Relaxed structures from a DFT study of interstitial Cr in MgAl2O4 (Fd-3m)

They can include metastable forms and reference structures, such as a clean host or a free molecule. Learned potentials proposed many of the starting structures, and made any amorphous part.

A periodic cell (Al52CrMg26O104, charge -1, atomic moments summing to 2.5 μB), relaxed in r2SCAN with forces of up to 0.15 eV/Å left:
183
Lattice="12.1271 4.0424 0 4.0424 0 12.1271 0 -12.1271 4.0424" pbc="T T T"
Mg 9.084 0.999 1.026
O 1.901 -2.139 1.915
O 4.165 0.092 1.902
O 12.225 0.119 1.931
Al 2 -4.046 2.046
O 9.986 -2.09 1.966
Al 8.083 -2.018 2.046
Al 6.063 -0.016 2.022
Al 12.109 2.018 2.02
O 10.19 2.134 2.13
O 3.897 -4.156 2.17
O 6.168 -1.916 2.152
O 7.964 -0.109 2.15
Mg 7.061 -5.039 3.044
Mg 3.046 -1.033 3.005
Mg 11.115 -0.987 3.072
O 6.162 -0.111 3.942
O 11.998 2.135 3.929
O 6.176 -8.234 3.967
Al 8.077 -8.092 4.049
O 11.992 -5.957 3.961
O 3.897 -5.944 3.98
O 2.106 -4.135 3.963
O 10.197 -4.144 3.975
O 7.967 -1.907 3.96
Al 10.081 2.054 4.033
O 4.173 -10.234 4.147
Al 1.985 -6.05 4.086
Al 10.083 -6.061 4.06
Al 4.011 -4.026 4.053
Al 12.112 -4.043 4.086
O 5.915 -3.932 4.145
Al 6.053 -2.02 4.053
O 1.955 0.038 4.144
Al 8.072 0.013 4.05
O 9.983 0.16 4.144
O 1.899 -7.968 4.175
O 9.975 -7.976 4.157
O 8.167 -6.181 4.155
O 4.14 -2.124 4.154
O 12.218 -2.119 4.193
O 8.167 1.931 4.155
Mg 5.054 -7.079 5.032
Mg 0.989 -11.116 5.08
Mg 9.096 -3.021 5.114
Mg 5.025 0.996 5.055
Mg 13.129 1.048 5.059
O 5.969 -10.241 5.949
O 5.922 -2.121 5.948
O 9.977 1.972 5.944
Al 4.072 -10.113 6.035
O 8.174 -7.973 5.96
O 1.907 -6.172 5.99
O 9.966 -6.18 5.952
Al 6.021 -4.042 6.045
O 4.128 -3.909 5.951
O 12.234 -3.93 5.967
O 8.176 0.145 5.951
Al 10.121 0.085 6.031
O 2.194 -10.011 6.112
O 3.97 -8.203 6.146
O 11.997 -8.232 6.141
Al 2.032 -8.1 6.051
Al 10.09 -8.083 6.057
Al 8.056 -6.055 6.054
O 7.881 -4.152 6.11
Al 4.021 -2.001 6.068
Al 12.108 -2.008 6.088
O 10.2 -1.783 6.121
O 6.134 -5.963 6.173
O 2.114 -1.896 6.189
O 3.922 -0.112 6.187
O 12.036 -0.073 6.182
Mg 6.982 -0.932 7.034
Mg 7.053 -9.099 7.064
Mg 11.111 -5.102 7.093
Mg 3.04 -5.019 7.065
O 9.841 -3.728 7.791
O 3.978 -10.015 7.934
O 2.208 -8.232 7.91
O 10.199 -0.008 7.917
Al 2.086 -10.164 8.02
O 10.204 -8.18 7.953
O 12.385 -6.275 7.977
O 7.949 -5.924 7.958
O 6.125 -4.147 7.953
Al 8.029 -3.986 8.017
O 3.914 -1.892 7.984
Al 9.918 -1.855 7.995
O 12.033 -1.875 7.984
Al 4.07 -8.097 8.056
Al 12.146 -8.094 8.057
Al 6.049 -6.053 8.079
Al 3.999 0.029 8.093
Al 12.122 0.033 8.09
Al 14.138 2.042 8.091
O 5.951 -7.971 8.197
O 4.129 -6.167 8.198
O 8.041 -2.061 8.163
O 5.895 0.137 8.212
O 14.047 0.125 8.207
O 12.232 1.941 8.196
Mg 13.496 -2.884 8.98
Mg 9.001 -7.145 9.06
Cr 11.266 -3.641 9.141
Mg 5.062 -2.998 9.094
Mg 9.072 1.021 9.118
O 14.095 -6.213 9.922
O 9.886 -1.863 9.855
O 4.122 -7.961 9.984
O 12.209 -7.91 9.952
O 5.944 -6.184 9.99
Al 12.194 -5.89 9.953
O 8.044 -3.893 9.988
O 4.11 0.128 10.008
O 12.253 0.126 10
O 14.039 1.933 10.004
Al 8.044 -10.098 10.123
Al 6.021 -8.106 10.118
Al 14.127 -8.074 10.091
Al 4.071 -6.032 10.128
Al 8.053 -1.965 10.083
Al 6.017 0.022 10.129
Al 14.171 0.042 10.129
Al 12.127 2.027 10.112
O 6.118 -10.017 10.231
O 7.895 -8.241 10.232
O 3.969 -4.111 10.235
O 6.138 -1.874 10.236
O 7.905 -0.055 10.229
O 10.222 2.094 10.248
O 14.335 -1.819 10.262
Al 9.699 -4.478 10.421
O 12.697 -4.033 10.374
O 9.588 -6.205 10.562
Mg 2.936 -9.048 11.097
Mg 11.105 -9.027 11.114
Mg 11.114 -1.039 11.08
Mg 15.151 3.04 11.137
Mg 7.034 -5.129 11.174
O 7.92 -10.007 12.043
O 6.117 -8.205 12.038
O 14.226 -8.174 12.016
O 3.963 -5.929 12.046
O 11.962 -5.949 11.962
O 7.969 -1.908 12.012
O 6.154 -0.105 12.046
O 14.272 -0.089 12.043
O 12.029 2.123 12.024
Al 6.003 -10.097 12.142
Al 4.051 -4.031 12.144
Al 12.175 -4.034 12.136
Al 6.055 -2.018 12.134
Al 8.079 -0.003 12.124
Al 10.124 1.981 12.136
O 4.086 -10.186 12.245
Al 8.03 -8.098 12.177
O 10.163 -4.232 12.177
O 4.145 -2.133 12.244
Al 14.166 -2.008 12.17
O 10.006 0.082 12.24
O 9.949 -8.054 12.348
Al 10.069 -6.175 12.282
O 5.954 -3.934 12.26
O 12.238 -2.118 12.27
O 8.042 -6.222 12.427
O 14.129 -3.896 12.379
Mg 13.101 -7.046 13.13
Mg 5.03 -7.081 13.183
Mg 9.053 -3.019 13.191
O 5.896 -10.203 14.058
O 8.159 -8.029 14.128
O 9.966 -6.232 14.139
O 12.238 -3.929 14.06
Al 3.999 -10.09 14.164
Al 10.064 -8.142 14.216
Al 8.023 -6.101 14.235
Al 14.151 -4.014 14.21
O 3.927 -8.185 14.327
O 12.002 -8.195 14.27
O 6.112 -5.951 14.332
O 14.225 -5.944 14.289
Mg 7.029 -9.138 15.208

A periodic cell (Al24CrMg12O48, charge +5, net moment 1 μB), relaxed in DD-RSH-CAM with forces of up to 0.12 eV/Å left:
85
Lattice="-8.0847 -4.0424 4.0424 -4.0424 4.0424 8.0847 -4.0424 8.0847 -4.0424" pbc="T T T"
Al -4.068 6.078 -1.975
Al -6.029 8.056 -2.038
O -5.997 6.198 -1.84
O -10.005 3.92 -0.053
O -4.279 6.265 -0.08
O -6.003 8.263 -0.073
Al -1.945 2.015 -0.042
Al -6.091 5.943 0.023
Al -8.107 4.015 0.082
O -6.207 4.111 0.123
O -7.955 6.093 0.148
O -3.836 1.913 0.164
Mg -7.884 8.325 0.473
Mg -7.042 1.037 1.068
Mg -11.127 5.095 1.123
O -7.953 4.162 1.934
O -6.147 5.925 1.917
O -3.882 0.146 1.993
Al -4.034 2.039 1.999
Al -10.075 0.025 2.089
O -10.209 1.924 2.071
O -2.055 1.972 2.135
Al -6.044 4.041 2.055
Al -8.048 6.044 2.129
O -8.152 -0.092 2.193
O -5.871 2.15 2.195
O -12.258 3.938 2.209
O -4.041 3.932 2.153
O -9.954 6.166 2.238
Al -10.073 8.075 2.159
O -8.176 7.942 2.262
Mg -5.109 -1.099 2.881
Mg -9.045 3.066 3.117
Mg -5.068 7.107 3.057
O -8.126 -1.889 3.934
Al -7.961 0.009 4.045
O -3.874 2.116 3.959
O -5.866 3.907 3.955
O -8.108 6.168 4.01
O -9.951 7.952 4.03
O -9.931 -0.125 4.14
Al -6.07 2.053 4.09
Al -12.079 4.03 4.083
Al -4.042 4.088 4.068
Cr -13.997 6.105 4.064
Al -9.938 6.081 4.095
Al -8.021 8.108 4.114
O -5.932 0.149 4.175
O -7.891 1.909 4.172
O -10.224 4.199 4.199
O -6.128 8.258 4.238
O -7.913 10.018 4.237
O -12.251 5.945 4.259
Mg -11.253 1.139 4.952
Mg -6.995 5.04 5.104
Mg -11.139 9.056 5.073
O -7.832 0.154 5.922
O -6.094 1.93 5.979
O -11.956 4.159 5.994
O -3.9 4.186 5.955
O -10.185 5.968 5.962
O -14.008 6.255 6.008
O -7.925 8.234 6.045
Al -7.959 2.058 6.092
Al -10.046 4.058 6.078
Mg -9.641 -0.16 6.236
O -9.937 1.985 6.199
O -8.172 3.921 6.19
Al -11.971 6.011 6.207
O -5.911 6.222 6.21
O -12.336 7.885 6.218
Mg -4.979 3.03 7.116
Mg -9.033 7.062 7.105
O -8.183 2.158 8.01
O -9.957 3.974 7.973
O -12.274 6.162 8.025
Al -10.083 2.146 8.071
Al -8.03 4.056 8.098
O -10.172 -0.125 8.157
O -11.949 1.902 8.181
O -6.12 4.202 8.25
Al -14.134 6.082 8.34
O -10.212 1.867 9.907
Al -12.127 2.054 10.102
Al -10.165 0.094 10.228

A periodic cell (Al24CrMg12O48, charge +4, net moment 2 μB), relaxed in DD-RSH-CAM:
85
Lattice="-8.0847 -4.0424 4.0424 -4.0424 4.0424 8.0847 -4.0424 8.0847 -4.0424" pbc="T T T"
Al -4.051 6.078 -1.981
Al -6.015 8.063 -2.02
O -5.974 6.207 -1.833
O -10.001 3.907 -0.079
O -4.243 6.255 -0.082
Al -1.95 2.012 -0.049
Al -6.071 5.99 0.038
O -5.973 8.191 -0.048
Al -8.089 4.029 0.054
O -6.18 4.139 0.148
O -3.841 1.915 0.167
O -7.943 6.113 0.172
Mg -7.862 8.321 0.491
Mg -7.052 1.042 1.05
Mg -11.114 5.076 1.098
O -7.953 4.167 1.928
O -6.145 5.932 1.937
O -3.881 0.14 1.999
O -10.205 1.915 2.03
Al -4.025 2.035 2.013
Al -10.074 0.025 2.062
Al -6.038 4.049 2.054
Al -8.06 6.042 2.134
O -8.154 -0.095 2.191
O -2.074 1.943 2.179
O -5.871 2.15 2.193
O -12.241 3.933 2.194
O -4.035 3.927 2.164
O -9.969 6.162 2.231
Al -10.079 8.075 2.154
O -8.198 7.931 2.268
Mg -5.099 -1.113 2.893
Mg -5.06 7.122 3.049
Mg -9.061 3.065 3.093
O -8.13 -1.89 3.94
Al -7.972 0.011 4.045
O -3.881 2.124 3.973
O -5.869 3.908 3.956
O -8.139 6.163 4.016
O -9.964 7.96 4.023
O -9.928 -0.138 4.148
Al -6.072 2.054 4.085
Al -12.082 4.038 4.08
Al -4.032 4.098 4.079
Al -9.989 6.087 4.093
Al -8.039 8.099 4.114
O -5.937 0.15 4.176
O -7.899 1.915 4.161
O -10.222 4.196 4.2
O -12.232 5.946 4.193
Cr -14.025 6.078 4.181
O -6.143 8.238 4.226
O -7.933 10.005 4.232
Mg -11.233 1.126 4.969
Mg -7.004 5.045 5.098
Mg -11.119 9.08 5.092
O -7.834 0.159 5.916
O -6.104 1.94 5.972
O -11.967 4.172 5.984
O -3.896 4.183 5.953
O -10.225 5.984 5.959
O -14.031 6.213 5.97
O -7.928 8.223 6.044
Al -7.976 2.065 6.087
Al -10.076 4.085 6.089
Al -14.142 8.116 6.139
O -9.932 1.981 6.208
O -8.184 3.935 6.193
Al -12.061 6.074 6.168
O -5.907 6.22 6.208
Mg -9.618 -0.212 6.29
O -12.245 7.983 6.259
Mg -4.967 3.031 7.104
Mg -9.06 7.068 7.105
O -8.168 2.167 8.006
O -9.958 3.962 7.981
O -12.282 6.165 8.004
Al -10.074 2.11 8.084
Al -8.034 4.055 8.104
O -10.164 -0.069 8.184
O -11.954 1.915 8.184
O -6.117 4.204 8.254
Al -14.15 6.068 8.254
O -10.207 1.86 9.92
Al -12.104 2.033 10.108

A periodic cell (Al24CrMg12O48, charge +3, net moment 3 μB), relaxed in DD-RSH-CAM with forces of up to 0.17 eV/Å left:
85
Lattice="-8.0847 -4.0424 4.0424 -4.0424 4.0424 8.0847 -4.0424 8.0847 -4.0424" pbc="T T T"
Al -4.072 6.061 -1.985
O -5.961 6.196 -1.881
O -9.983 4.124 -0.068
O -4.187 6.217 -0.07
O -6.128 8.006 -0.07
Al -2.063 2.013 -0.017
Al -8.071 4.026 0.017
Al -6.052 6.063 -0.008
O -3.96 1.891 0.105
O -6.207 4.223 0.128
O -8.011 6.142 0.127
Mg -7.062 1.001 1.034
Mg -11.258 4.988 1.18
Mg -6.312 8.544 1.822
O -10.236 1.924 1.913
O -2.113 1.921 1.852
O -7.975 4.227 1.905
O -6.199 6.066 1.914
Al -10.108 0.006 2.031
Al -2.038 0.016 1.974
O -3.915 0.165 2.018
Al -4.062 2.074 1.962
Al -6.066 4.065 2.031
O -8.195 8.015 1.984
O -8.231 -0.118 2.114
O -5.981 2.187 2.11
O -4.164 3.938 2.137
Al -8.101 6.068 2.071
O -10.009 6.217 2.073
O -12.323 3.919 2.234
Mg -9.091 3.055 3.03
Mg -4.954 6.952 3.142
Mg -5.851 -1.797 3.626
O -8.038 -1.884 3.902
O -10.006 -0.137 3.922
O -4.203 2.044 3.876
O -5.948 3.952 3.922
O -8.226 6.237 3.922
O -9.991 8.015 3.915
Al -8.156 0.025 4.021
Cr -4.063 0.101 3.968
Al -6.113 2.089 4.011
O -6.216 8.229 4.014
O -6.041 0.103 4.137
O -7.971 1.889 4.115
Al -4.02 3.999 4.051
Al -12.096 4.065 4.072
Al -10.129 6.096 4.063
Al -8.126 8.129 4.11
O -10.236 4.178 4.175
O -12.011 5.969 4.16
O -7.978 10.029 4.194
Mg -11.116 1.015 5.057
Mg -7.088 5.069 5.053
Mg -11.154 9.152 5.076
O -7.976 0.114 5.902
O -6.21 1.916 5.915
O -3.942 4.123 5.936
O -12.211 4.206 5.948
Al -8.101 2.037 6.05
O -10.25 5.951 5.97
O -7.962 8.202 5.966
Al -6.121 0.055 6.097
Al -10.076 4.055 6.075
Al -12.11 6.143 6.1
O -10.01 2.16 6.162
O -8.207 3.938 6.159
O -5.942 6.177 6.18
O -12.229 8.011 6.215
O -14.01 6.275 6.274
Mg -5.064 3.007 7.042
Mg -9.11 -1.019 7.06
Mg -9.124 7.088 7.093
O -8.209 2.151 7.95
O -10.013 3.931 7.953
O -12.253 6.224 8.032
Al -10.092 2.009 8.082
Al -8.113 4.033 8.07
Al -14.153 6.151 8.142
O -10.218 0.082 8.175
O -11.981 1.842 8.215
O -6.194 4.151 8.193
O -10.248 1.861 9.935
Al -10.125 -0.011 10.043
Al -12.146 1.985 10.063

A periodic cell (Al24CrMg12O48, charge +2, net moment 4 μB), relaxed in DD-RSH-CAM with forces of up to 0.11 eV/Å left:
85
Lattice="-8.0847 -4.0424 4.0424 -4.0424 4.0424 8.0847 -4.0424 8.0847 -4.0424" pbc="T T T"
Al -4.061 6.092 -2.065
O -5.956 6.203 -1.984
O -4.149 6.182 -0.185
O -5.916 7.957 -0.175
O -9.981 3.934 -0.128
Al -6.058 6.063 -0.092
Al -2.096 2.089 0.022
Al -8.076 4.075 -0.012
O -4.004 1.972 0.122
O -6.174 4.214 0.11
O -7.967 5.973 0.092
Mg -7.09 1.04 1.02
Mg -11.123 5.082 0.969
Mg -6.188 8.252 1.656
O -10.244 1.913 1.845
O -4.002 0.164 1.92
O -2.2 1.968 1.919
O -7.97 4.21 1.896
O -6.175 6.134 1.884
Al -2.09 0.07 2.04
Al -4.097 2.057 2.025
Al -6.084 4.084 2.008
Al -8.124 6.071 1.982
O -8.236 -0.092 2.122
O -6.01 2.197 2.122
O -12.25 3.943 2.06
O -4.201 4.006 2.137
O -10.005 6.215 2.098
O -8.168 8.025 2.085
Mg -9.119 3.057 2.997
Mg -5.072 -0.951 3.075
Mg -4.915 6.941 3.199
O -8.251 -1.891 3.931
O -10.032 -0.08 3.904
O -4.273 2.203 3.894
Al -12.101 4.045 3.945
O -6.003 4.006 3.907
O -8.23 6.206 3.888
O -10.011 7.99 3.888
Al -8.139 0.035 4.045
Al -6.169 2.081 3.992
Al -4.073 4.066 4.009
Al -10.129 6.072 4.017
Al -8.124 8.072 4.036
O -6.175 8.203 4.029
O -7.983 10.002 3.987
O -10.246 4.158 4.147
O -12.009 5.95 4.134
O -6.245 0.164 4.166
O -8.03 1.947 4.162
Mg -11.141 1.039 5.031
Mg -11.146 9.11 5.022
Mg -7.137 5.08 5.054
Cr -3.919 1.911 5.782
O -12.149 4.143 5.935
O -10.24 5.941 5.938
O -7.982 8.227 5.88
Al -6.168 0.006 6.048
O -8.032 0.146 5.957
O -6.216 1.957 5.971
O -3.951 3.99 5.975
Al -8.15 2.054 6.075
Al -10.134 4.043 6.062
Al -12.088 6.102 6.05
Al -14.111 8.125 6.072
Al -6.082 8.093 6.052
O -10.054 2.156 6.199
O -8.246 3.954 6.195
O -13.974 6.142 6.186
O -5.975 6.191 6.167
O -12.232 7.984 6.167
Mg -9.125 7.114 7.049
Mg -9.144 -1.013 7.1
Mg -5.284 3.171 7.252
O -8.233 2.173 7.983
O -10.063 3.93 7.975
O -12.218 6.213 7.968
Al -10.1 2.02 8.125
Al -8.174 4.103 8.111
Al -14.093 6.097 8.093
O -10.231 0.12 8.237
O -11.987 1.845 8.319
O -6.299 4.268 8.258
O -10.247 1.903 10.056
Al -12.142 2.052 10.165

A periodic cell (Al24CrMg12O48, charge +1, net moment 5 μB), relaxed in DD-RSH-CAM with forces of up to 0.15 eV/Å left:
85
Lattice="-8.0847 -4.0424 4.0424 -4.0424 4.0424 8.0847 -4.0424 8.0847 -4.0424" pbc="T T T"
Al -2.033 4.04 -2.004
Al -4.061 6.052 -1.999
Al -6.051 8.058 -2.046
O -5.978 6.177 -1.88
O -10.031 3.929 -0.083
O -4.189 6.174 -0.094
O -5.919 8.003 -0.15
Al -2.008 2.024 -0.006
Al -8.128 4.047 0.038
Al -6.092 6.046 0.019
O -3.912 1.916 0.122
O -6.222 4.158 0.129
O -8.029 5.962 0.133
Mg -6.218 9.97 0.321
Cr -7.868 8.346 0.564
Mg -7.093 1.012 1.017
Mg -11.142 5.039 1.028
O -3.936 0.114 1.897
O -10.245 1.893 1.941
O -8.012 4.155 1.935
O -6.236 5.952 1.922
O -2.123 1.921 1.997
Al -4.075 2.054 1.981
Al -6.093 4.055 2.02
O -8.199 -0.128 2.129
O -5.962 2.148 2.12
O -12.243 3.908 2.14
O -4.187 3.958 2.101
Al -8.149 6.011 2.126
Al -10.143 8.083 2.106
O -10.088 6.155 2.202
O -8.33 7.851 2.369
Mg -5.126 -1.073 2.931
Mg -9.14 3.041 3.046
Mg -5.111 7.093 3.027
O -8.195 -1.903 3.938
O -9.976 -0.118 3.949
O -4.136 2.204 3.862
O -5.966 3.942 3.923
Al -8.064 0.019 4
Al -6.085 2.047 4.026
Al -4.086 4.079 4.011
O -8.269 6.113 4.032
O -10.104 7.94 4.015
O -6.162 0.121 4.119
O -7.97 1.936 4.132
Al -12.134 4.008 4.054
Al -10.153 6.061 4.095
Al -8.129 8.052 4.137
O -10.278 4.166 4.181
O -12.185 5.965 4.179
O -6.208 8.18 4.205
O -8.007 9.97 4.204
Mg -11.13 1.016 5.038
Mg -7.078 5.038 5.088
Mg -11.161 9.107 5.106
O -7.922 0.193 5.878
O -6.166 1.917 5.938
O -3.938 4.163 5.93
Al -8.074 2.065 6.039
O -12.039 4.159 5.97
O -10.279 5.949 5.982
O -7.995 8.185 6.002
Al -10.139 4.041 6.085
Al -12.138 6.071 6.149
Al -14.166 8.093 6.126
O -9.992 2.122 6.173
O -8.22 3.933 6.195
O -14.032 6.207 6.223
O -5.95 6.173 6.189
O -12.269 7.987 6.228
Mg -8.953 -0.875 6.898
Mg -5.023 3.008 7.069
Mg -9.131 7.07 7.101
O -8.213 2.123 7.966
O -10.001 3.928 7.98
O -12.274 6.18 8.014
Al -10.113 2.021 8.056
Al -8.09 4.04 8.087
Al -14.196 6.039 8.106
O -10.212 -0.023 8.178
O -12.008 1.894 8.168
O -6.166 4.166 8.207
O -10.248 1.863 9.934
Al -12.153 2.013 10.094

A periodic cell (Al24CrMg12O48, net moment 4 μB), relaxed in DD-RSH-CAM with forces of up to 0.15 eV/Å left:
85
Lattice="-8.0847 -4.0424 4.0424 -4.0424 4.0424 8.0847 -4.0424 8.0847 -4.0424" pbc="T T T"
Al -4.048 6.072 -2.029
O -5.955 6.198 -1.95
O -4.221 6.136 -0.159
O -5.968 7.97 -0.167
O -10.017 3.963 -0.125
Al -6.083 6.061 -0.057
Al -2.005 2.041 -0.018
Al -8.114 4.06 0
O -3.911 1.9 0.082
O -6.224 4.152 0.076
O -7.978 5.961 0.078
Mg -7.074 1.03 0.939
Mg -11.133 5.075 0.974
Mg -7.025 9.123 0.966
O -6.127 5.928 1.79
O -3.915 0.112 1.865
O -10.243 1.945 1.941
O -2.128 1.91 1.859
Al -6.047 4.055 1.946
O -7.995 4.194 1.905
Al -10.092 0.047 2.022
Al -2.008 0.01 1.989
Al -4.029 2.021 1.965
Al -8.011 6.086 1.996
O -10.005 6.315 1.985
O -8.172 -0.083 2.118
O -5.933 2.149 2.051
O -12.225 3.95 2.133
O -4.114 3.923 2.069
O -8.15 8.006 2.091
Mg -5.041 -0.998 2.994
Mg -9.133 3.071 3.062
Mg -5.216 7.006 3.094
Al -10.522 6.524 3.685
O -10.029 8.255 3.721
O -5.88 3.899 3.814
O -7.645 6.232 3.817
O -8.179 -1.869 3.916
O -9.979 -0.087 3.919
Al -6.056 2.048 3.932
O -4.121 2.13 3.86
Al -8.079 0.037 4.002
Al -4.011 4.029 3.988
Al -8.022 8.094 4.026
O -6.153 0.178 4.066
O -7.968 1.932 4.12
Al -12.168 3.99 4.053
O -12.154 5.986 4.129
O -6.136 8.289 4.192
O -7.956 10.01 4.163
O -10.36 3.853 4.341
Mg -11.12 1.055 4.997
Cr -8.977 5.564 5.049
Mg -6.684 4.92 5.13
Mg -11.131 9.138 5.059
O -6.14 1.997 5.821
O -7.946 0.141 5.905
Al -5.975 0.153 5.904
O -3.971 4.161 5.928
O -7.978 8.216 5.941
Al -8.073 2.038 6.032
O -12.217 4.11 5.979
Al -12.184 6.033 6.146
Al -14.167 8.069 6.074
O -10.007 2.056 6.244
Al -10.399 3.862 6.199
O -8.107 3.913 6.173
O -14.068 6.203 6.196
O -5.889 6.227 6.2
O -12.237 7.954 6.167
O -10.386 5.713 6.411
Mg -9.194 -0.939 6.983
Mg -5.038 2.998 7.08
Mg -9.117 7.093 7.118
O -8.179 2.13 7.948
O -10.009 3.809 8.03
O -12.321 6.224 8.036
Al -10.082 1.971 8.123
Al -8.075 4.033 8.059
Al -14.164 6.102 8.123
O -10.228 0.101 8.213
O -12.035 1.892 8.196
O -6.148 4.167 8.168
O -10.214 1.878 10.002
Al -12.097 2.051 10.104

A periodic cell (Al24CrMg12O48, charge -2, net moment 4 μB), relaxed in DD-RSH-CAM:
85
Lattice="-8.0847 -4.0424 4.0424 -4.0424 4.0424 8.0847 -4.0424 8.0847 -4.0424" pbc="T T T"
Al -4.016 6.035 -2.059
Al -6.04 8.016 -2.081
O -5.893 6.105 -2.009
O -4.105 6.124 -0.156
O -5.937 7.812 -0.249
O -7.802 5.88 -0.077
Al -5.976 5.969 -0.113
Al -2.006 2.011 -0.012
O -9.954 4.016 -0.024
Al -8.048 4.061 0.008
O -3.907 1.906 0.108
O -6.108 4.08 0.052
Mg -6.432 9.286 0.829
Mg -11.212 5.031 0.995
Mg -7.063 1.003 1.064
Cr -8.78 8.59 1.232
O -6.018 5.83 1.787
Al -7.886 6.24 1.845
O -3.916 0.097 1.886
O -2.09 1.876 1.895
Al -5.99 4.045 1.939
O -7.934 4.233 1.871
Al -10.108 0.012 2.044
O -10.2 1.946 1.964
Al -3.991 2.005 2.034
O -8.229 -0.119 2.121
O -5.914 2.205 2.086
O -12.255 3.853 2.103
O -4.063 3.889 2.137
O -7.124 7.955 2.145
Al -10.451 7.721 2.409
O -10.803 6 2.519
Mg -9.157 3.189 2.973
Mg -5.206 7.116 2.983
Mg -5.051 -1.012 3.097
O -6.267 0.34 3.834
O -5.92 4.003 3.832
Al -7.882 8.199 3.827
O -8.199 -1.877 3.898
O -10.005 -0.125 3.917
O -4.054 2.119 3.949
Al -6.241 2.17 3.944
O -8.236 6.237 3.866
Al -8.091 0.067 3.986
Al -12.163 3.99 4.02
Al -4.003 4.044 4.04
O -8.108 2.013 4.074
O -10.292 4.151 4.231
Al -10.094 5.995 4.161
O -10.587 7.71 4.168
O -7.858 10.085 4.188
O -6.056 8.259 4.289
O -12.56 5.76 4.386
Mg -7.076 5.045 5.024
Mg -11.085 1.012 5.058
Mg -11.245 9.137 5.131
O -6.319 2.29 5.76
O -8.069 0.217 5.879
O -7.944 8.197 5.905
Al -8.111 2.113 6.008
O -12.036 4.098 6.033
O -3.92 4.175 5.96
O -10.294 5.898 6
Al -10.192 4.02 6.131
Al -14.148 8.126 6.135
O -10.013 2.153 6.201
O -8.295 4.022 6.173
Al -12.177 6.071 6.152
O -5.962 6.158 6.171
O -12.279 7.972 6.244
O -14.046 6.299 6.36
Mg -5.046 2.938 7.031
Mg -9.057 7.043 6.996
Mg -8.993 -1.043 7.076
O -8.204 2.18 7.943
O -10.004 3.925 8.017
O -12.21 6.207 8.047
Al -10.114 2.022 8.094
Al -8.09 4.059 8.076
O -10.183 0.118 8.215
O -12.024 1.911 8.187
O -6.162 4.141 8.166
Al -14.093 6.139 8.185
O -10.213 1.925 10.001
Al -12.143 2.03 10.084

A periodic cell (Al24CrMg12O48, charge -3, net moment 5 μB), relaxed in DD-RSH-CAM with forces of up to 0.17 eV/Å left:
85
Lattice="-8.0847 -4.0424 4.0424 -4.0424 4.0424 8.0847 -4.0424 8.0847 -4.0424" pbc="T T T"
Al -6.022 8.034 -2.102
O -5.875 6.132 -2.017
Al -3.994 6.064 -2.041
O -6.014 7.801 -0.251
O -4.126 6.161 -0.159
Al -8.046 4.031 -0.055
O -7.861 5.867 -0.086
Al -6.026 5.982 -0.125
Al -1.962 1.997 -0.006
O -9.959 4.011 -0.047
O -6.076 4.092 -0.045
O -3.901 1.907 0.079
Mg -6.553 9.238 0.881
Mg -7.102 1.049 1.058
Cr -8.912 8.334 1.105
Mg -10.932 5.271 1.242
O -7.776 4.047 1.786
O -6.047 5.842 1.753
O -3.91 0.113 1.862
O -2.098 1.87 1.871
O -10.189 1.968 1.935
Al -5.918 4.028 1.85
Al -3.976 2.008 1.997
O -5.856 2.182 2.031
Al -7.955 5.975 1.989
O -8.206 -0.126 2.123
Al -10.055 0.001 2.058
O -12.22 3.925 2.117
O -4.017 3.893 2.065
O -7.483 7.879 2.275
Al -10.612 8.064 2.705
Mg -5.037 -1.049 2.94
Mg -9.149 3.259 2.915
O -11.17 6.413 2.857
Mg -5.193 7.014 3.042
O -5.831 4.023 3.709
O -6.263 0.335 3.803
O -9.973 -0.132 3.904
O -4.056 2.122 3.914
Al -6.213 2.209 3.889
O -8.131 -1.865 3.958
Al -8.088 0.084 3.995
O -8.094 2.047 3.99
Al -12.219 4.021 4.037
Al -3.984 4.04 4.005
O -7.989 6.025 4.011
Al -9.873 5.955 4.062
Al -7.897 8.029 4.082
O -10.342 4.162 4.198
O -7.924 9.966 4.19
O -9.693 7.762 4.328
O -6.044 8.225 4.287
O -12.782 5.716 4.432
Mg -11.054 1.03 5.003
Mg -11.113 9.094 5.035
Mg -6.907 4.785 5.151
O -6.417 2.651 5.649
O -8.18 0.351 5.819
O -10.369 5.898 5.927
Al -8.159 2.192 5.984
O -12.101 4.068 6.034
O -3.932 4.152 5.951
O -7.833 8.195 6.013
Al -10.256 4.05 6.127
Al -12.237 6.032 6.109
O -12.271 7.949 6.142
Al -14.174 8.105 6.124
O -10.06 2.199 6.185
O -8.395 4.07 6.203
O -5.9 6.119 6.204
O -14.129 6.277 6.374
Mg -9.057 7.001 6.906
Mg -5.084 2.896 7.025
Mg -9.025 -1.066 7.063
O -8.279 2.238 7.991
O -10.075 3.961 8.025
O -12.237 6.19 7.979
Al -10.135 2.038 8.081
Al -8.134 4.08 8.073
O -10.204 0.124 8.195
O -12.019 1.901 8.195
O -6.166 4.136 8.154
Al -14.146 6.129 8.168
O -10.239 1.9 9.986
Al -12.121 2.003 10.126
